Experimentally, unstrained GeO2 (P42/mnm) has a static permittivity of 14.5 (single crystal, in the basal plane, infrared reflectance).
Q: What does PBEsol give for rutile germanium dioxide (P42/mnm) (+1% biaxial strain parallel to (001))?
A: The static εr is 14.8.

Q: What does PBEsol give for Mg3Zn3W2N8 (Pm)?
A: The static εr is 11.1.